Simulation summary

r2SCAN gives ZrW2TiSi4 (space group Pmm2) (at 8 GPa) a calculated electronic band gap of 0.00 eV.

PBE predicts that Ba2O6ScTa (space group P4/mmm, tetragonal) (under uniaxial strain of +1% in the [100] direction) has a calculated electronic band gap of 1.19 eV. Measurements on unstrained Ba2O6ScTa (Fm-3m) find a band gap of 4.66 eV (powder, diffuse reflectance).

HSE06@PBE gives ordered Sn0.625Ge0.375O (space group Imm2, orthorhombic) ((001) biaxial strain, ε∥ = +2.25%, ε⊥ = 0) a calculated electronic band gap of 1.24 eV.

GFN1-xTB (tight binding) predicts that NbSe8W3 (space group Imm2, orthorhombic) (strained +3% in shear between [001] and [010]) has a calculated electronic band gap of 0.00 eV.

PBE predicts that HfO2 (space group P42/nmc) (at 2.5 GPa) has a calculated electronic band gap of 4.68 eV. In the lab, HfO2 (phase not stated) at ambient pressure shows a band gap of 5.93 eV.

r2SCAN predicts that O6Pb2TiZr (space group R3m, rhombohedral) has a calculated electronic band gap of 2.95 eV.

r2SCAN predicts that PbTe2Zn (space group R-3m, rhombohedral) has a calculated electronic band gap of 0.00 eV.

PBE predicts that ordered Ta1.5Nb0.5O5 (space group Pm, monoclinic) (P = 15 GPa) has a calculated electronic band gap of 2.12 eV.

PBE predicts that La4Si3O12 (space group R-3) has a calculated electronic band gap of 3.91 eV.

PBE+rVV10L gives HV2 (space group C2/m, monoclinic) ((001)-plane biaxial strain: +2%) a calculated electronic band gap of 0.00 eV. Experiment gives unstrained VH0.5 (alloy) a band gap of 0 eV (a metal, no gap).

GLLB-SC gives PdBr2 (space group C2/c) (+2.4% shear strain between [001] and [010]) a calculated electronic band gap of 1.29 eV.

GW (G₀W₀@PBEsol) predicts that GeSi3C4 (space group P3m1) has a calculated electronic band gap of 2.75 eV.

PBEsol gives ordered CdS0.75Se0.25 (space group P3m1, trigonal) a calculated electronic band gap of 0.69 eV.

HSE06 predicts that AlAuBr2Cl2 (space group Cm, monoclinic) has a calculated electronic band gap of 2.54 eV.

HSE06 predicts that Pb5SnSe6 (space group P2/m) (-0.8% biaxial strain in the (010) plane) has a calculated electronic band gap of 0.36 eV.

PBEsol predicts that a 2D slab of PtS8Sn2V (in-plane strain: -0.8%, biaxial) has a calculated electronic band gap of 0.00 eV.